Computed values

formula & space group & system & lab value & method & remark & result \\
\hline
BaPdO$_3$ & P6$_3$22 & - & - & DD-PBE0 & - & theoretical smallest direct gap 3.799 eV \\
AuCuAl & P3m1 & on the lattice of AuCuZn & - & HSEsol & - & density of states within about 0.2 eV of the Fermi level 0.190 states/eV per atom; mean Fermi velocity 12.33 10⁵ m/s \\
Mo$_3$Au$_2$ & I4/mmm & - & - & PET-OMAD-S (machine-learned potential) & - & bulk modulus 226 GPa \\
Mg$_2$Al$_2$S$_3$Te$_2$ & P-3m1 & -2.4% (0001) biaxial strain, out-of-plane dimension fixed & - & rVV10 & - & energy relative to the unstrained cell 10.77 meV/atom; mean in-plane stress, positive in tension -3.075 GPa \\
K$_3$RbPd$_2$O$_4$ & Cm & - & - & r2SCAN+D3(BJ) & doubtful: it includes the strain energy of another functional's geometry & energy of mixing from Rb2PdO2 and K2PdO2 in the Immm structure 5.551 meV/atom \\
B7P2Bi3Sb2 & R3m & - & - & SCAN & - & theoretical smallest direct gap 0.239 eV \\
indium sesquioxide & R3m & - & In2O3 (Ia-3): formation enthalpy -930.9 kJ/mol (298 K) & HSE06 & doubtful: it includes the strain energy of another functional's geometry & formation energy -1.57 eV/atom \\
Sc$_2$Cu$_3$In$_2$ & R-3m & - & - & HSE12s & - & density of states within about 0.2 eV of the Fermi level 0.481 states/eV per atom \\
Na$_2$LiOCl & P4/mmm & - & - & PBEsol & - & volume 15.6 Å³/atom \\
BaSrAuAs & F-43m & - & - & PBEsol & - & theoretical smallest direct gap 0.750 eV \\
HfMnCu$_3$Zn & R3m & - & - & r²SCAN & not the ground state & formation energy -0.05 eV/atom \\
HgBe$_3$S$_2$Se$_2$ & Pmm2 & biaxial ε$_∥$ = -1.6%, (001) plane & - & PBEsol & - & theoretical band gap 1.34 eV \\
HfAlB$_4$ & P6/mmm & 1/1 SL & - & LDA & - & density of states within about 0.4 eV of the Fermi level 0.188 states/eV per atom \\
Sc2YAlO6 & R-3 & - & - & DD-r2SCANH & - & theoretical smallest direct gap 7.166 eV \\
tungstenite (tungsten(IV) sulfide) & P6$_3$/mmc & [11-20], [0001] shear strain component = +3.38% & WS2 (P63/mmc): smallest direct gap 1.97 eV (roughly, as the A exciton's energy, at an unstated temperature, by spectroscopic ellipsometry, on exfoliated multilayer flakes) & LDA & - & theoretical smallest direct gap 1.882 eV \\
ScCd$_2$ & P6/mmm & with the lattice vectors of ScZn$_2$ & - & BEEF-vdW & - & lowest optical phonon at the zone centre (negative if imaginary) -32.56 cm⁻¹ \\
Cs$_2$MgSnTe$_4$ & I-42m & - & - & GW (G₀W₀@HSE06) & - & theoretical band gap 2.63 eV \\
MoAl & P4/nmm & - & - & PBEsol & - & volume 15.0 Å³/atom \\
TaVC$_2$ & Pmmn & - & - & TM & - & density of states within about 0.2 eV of the Fermi level 0.448 states/eV per atom \\
YTi$_2$N$_3$ & I4/mmm & P = 1.5 GPa & - & HSE06 & - & density of states within about 0.2 eV of the Fermi level 0.280 states/eV per atom \\
NiAs-type magnesium monoxide & P6$_3$/mmc & - & MgO (Fm-3m): thermal conductivity 38 W/(m K) (polycrystal, 311 K, spectroscopically pure); MgO (cubic, Fm-3m): thermal conductivity 37.7 W/(m K) (311 K), thermal conductivity 36 W/(m K) & r²SCAN & - & lowest optical phonon at the zone centre (negative if imaginary) 188.5 cm⁻¹; mean lattice thermal conductivity at 300 K 35.99 W/(m K); lattice thermal conductivity across the c axis at 300 K 31.36 W/(m K); lattice thermal conductivity along the c axis at 300 K 45.25 W/(m K); mean lattice thermal conductivity at 300 K with a single isotope of each element 39.14 W/(m K) \\
Pb$_7$SnTe$_8$ & P4/mmm & - & - & r2SCAN0 & doubtful: the k-mesh, or the interpolation on it, may be too coarse & theoretical smallest direct gap 1.591 eV \\
tetragonal Cd4SSeTe2 & P-42m & +2.25% shear strain between [001] and [100] & - & Stillinger-Weber (force field) & - & energy relative to the unstrained cell 1.449 meV/atom; shear stress 0.705 GPa \\
A15 V3Sn & Pm-3n & +1% biaxial strain in the (001) plane & - & HSE06 & - & density of states within about 0.2 eV of the Fermi level 0.816 states/eV per atom; energy relative to the unstrained cell 3.867 meV/atom; mean in-plane stress, positive in tension 2.912 GPa \\
germanium ditelluride & Fdd2 & biaxial ε$_∥$ = -3%, (001) plane & - & DD-r2SCANH & - & theoretical smallest direct gap 1.355 eV \\
PdPtIn$_2$ & Fm-3m & with the lattice vectors of PdNiIn$_2$ & - & HSE12s & - & density of states within about 0.2 eV of the Fermi level 0.246 states/eV per atom; mean Fermi velocity 13.88 10⁵ m/s \\
CaAuO$_2$ & C2/m & - & - & PBEsol on HSE06 bands + spin-orbit coupling & - & electron mobility at 300 K (mean over directions) 65.77 cm²/(V s) \\
rhombohedral barium bismuth oxide & R-3 & - & - & rMS-RPBEl & - & theoretical band gap 0.00 eV \\
rhombohedral LiIrSe2 & R-3m & -3% biaxial strain in the (11-20) plane & - & PBEsol & - & theoretical smallest direct gap 0.675 eV \\
Cd$_2$Ge$_2$P$_3$Sb & C2 & - & - & PBEsol & - & theoretical smallest direct gap 0.286 eV \\
NaLiS & F-43m & - & - & PBEsol & - & lowest optical phonon at the zone centre (negative if imaginary) 242.4 cm⁻¹; mean electronic relative permittivity 3.695; long-wavelength refractive index (mean over directions) 1.922; birefringence (extraordinary less ordinary index) 0.000 \\
Zr8ZnCdGa2 & P422 & - & - & PET-OMAD-S (machine-learned potential) & - & shear modulus (Hill average) 36.52 GPa; Young's modulus (Hill average) 97.36 GPa; highest zone-centre vibration of the computed cell 234.0 cm⁻¹; energy of mixing from Zr4ZnGa and Zr4CdGa in the I422 structure -4.764 meV/atom; Poisson's ratio (Hill average) 0.333; longitudinal speed of sound in a polycrystal 4.502 km/s \\